Within MACE-MPA-0 (machine-learned potential), Nb4AsP3 in C2 (-3% uniaxial strain along [010], other dimensions held) is found to have an energy difference ΔE with respect to the unstrained lattice of 14.01 meV/atom and a uniaxial tensile stress (negative in compression) of -9.750 GPa.
Within DFT (PBE), Re1 S1 Se1 in P6̄m2 (on the lattice of WSSe) is found to have an average DOS within approximately ±0.4 eV of the Fermi level of 0.807 states/eV per atom, a spin polarization around the Fermi energy of 2.99 % and a largest single-site spin moment (m_max) of 0.306 μB.
ZnTi in Pm-3m (on the lattice of ZnLi) was studied in DFT (r2SCAN), where its Hill shear modulus equals 66.55 GPa, its VRH Young's modulus equals 175.9 GPa, its elastic constant C11 equals 196.2 GPa, its elastic constant C12 equals 148.6 GPa, its elastic constant C44 equals 128.4 GPa and its Poisson's ratio (Voigt–Reuss–Hill average) equals 0.322.
H1 I1 V1 in P6₃/mmc was studied in PET-OMat-S (machine-learned potential) (remark: without LO-TO splitting), where its maximum zone-center phonon frequency (no LO-TO splitting) equals 1923 1/cm.
When Al2 Cu1 (θ, I4/mcm) is measured, the formation enthalpy is -40.2 kJ/mol. Al2 Cu1 in P4/mmm was studied in DFT (LDA), where its enthalpy of formation equals -0.06 eV per atom.
Within rev-vdW-DF2, SiSeI2 in C2/m (on the lattice of SiSeBr2) is found to have an average DOS within approximately ±0.2 eV of the Fermi level of 0.241 states/eV per atom.
C5 Hf3 Nb3 in Cm (-3% biaxial strain in the (100) plane, other dimensions held) was studied in MACE-MPA-0 (machine-learned potential), where its energy difference ΔE with respect to the unstrained lattice equals 46.29 meV/atom and its average of the two in-plane principal stresses (tension taken as positive) equals -20.84 GPa.
Within DFT (r2SCAN), Ba1 Hf2 O6 Sr1 in Fm3̄m (remark: doubtful: it includes the strain energy of another functional's geometry) is found to have an enthalpy of formation of -3.72 eV per atom.
GaAlPAs in R3m (-1% biaxial strain in the (11-20) plane) was studied in HSE06@PBE, where its computed min. direct gap equals 2.111 eV.
Al3 N3 O4 Ta2 in I4̄m2 was studied in DFT (r2SCAN), where its enthalpy of formation equals -1.52 eV per atom.
Within DFT (PBEsol), Pt5Ge2Si3 in P4/mmm is found to have an enthalpy of formation of -0.27 eV per atom.
Within PET-MAD-S 1.6 (machine-learned potential), Al2 Mg3 O6 in R3m (+0.8% biaxial strain in the (0001) plane) is found to have an energy difference ΔE with respect to the unstrained lattice of 1.394 meV/atom and an average of the two in-plane principal stresses (tension taken as positive) of 2.634 GPa.
Ag1 Fe2 Mn3 O8 in R3m (at 3 GPa) was studied in SevenNet-0 (machine-learned potential) (remark: doubtful: it relaxed to a cell whose proportions differ from the given one's by over 8%), where its mean atomic volume equals 11.5 Å^3/atom.
Mo1 S8 Sn1 W2 in P3m1 was studied in rev-vdW-DF2 (remark: doubtful: it includes the strain energy of another functional's geometry), where its enthalpy of formation equals -0.71 eV per atom.
Co7 Rh1 in Amm2 was studied in MACE-MPA-0 (machine-learned potential) (remark: without LO-TO splitting), where its maximum zone-center phonon frequency (no LO-TO splitting) equals 248 1/cm.
Within DFT (PBE), H3 Na1 Nb1 O1 in P1̄ is found to have a crystallographic density D_x of 3.129 g cm⁻³, a mean nearest-neighbour distance of 1.962 angstrom, a unit-cell parameter a of 4.869 angstrom, a b of 5.146 angstrom, a c-axis length of 5.886 angstrom and an average distance from the Na site to its 4 nearest neighbors of 2.255 angstrom.
Within MACE-MPA-0 (machine-learned potential), C1 Ge1 Si1 Sn1 in P3m1 (+2.4% uniaxial strain along [0001]) is found to have a mean atomic volume of 18.9 Å^3/atom.
Within DFT (PBEsol), Hg3 Sb2 in Pn3̄m is found to have an average DOS within approximately ±0.2 eV of the Fermi level of 0.368 states/eV per atom.
Within PET-OMat-S (machine-learned potential), GaAlAs2 in P3m1 is found to have a Hill shear modulus of 39.38 GPa, a VRH Young's modulus of 97.80 GPa, an elastic constant C11 of 120.3 GPa, an elastic constant C12 of 41.98 GPa, an elastic constant C13 of 26.43 GPa and an elastic constant C33 of 137.6 GPa.
When Au2 Ga1 (Cmc21) is measured, the volume is 16.81 Å³/atom (diffraction). Within PBEsol+D3(BJ), Au2 Ga1 in I4/mmm is found to have a mean atomic volume of 16.2 Å^3/atom.
Within HSE06@PBE, SiGe5N8 in R-3m (+4.5% shear strain between [11-20] and [1-100]) is found to have a computed min. direct gap of 3.012 eV.
Within SCAN, an isolated sheet of arsenious sulfide (As₂S₃) (+1% uniaxial strain in its plane, at right angles to a shortest lattice vector) is found to have an IP of 6.01 eV.
Within DFT (r2SCAN), strontium nitride fluoride (Sr₂NF) in R3̄m is found to have a mean atomic volume of 18.9 Å^3/atom.
t-zirconium(IV) oxide was studied in PET-OMat-S (machine-learned potential), where its lowest optical phonon frequency at Γ (imaginary shown as negative) equals 92.12 1/cm.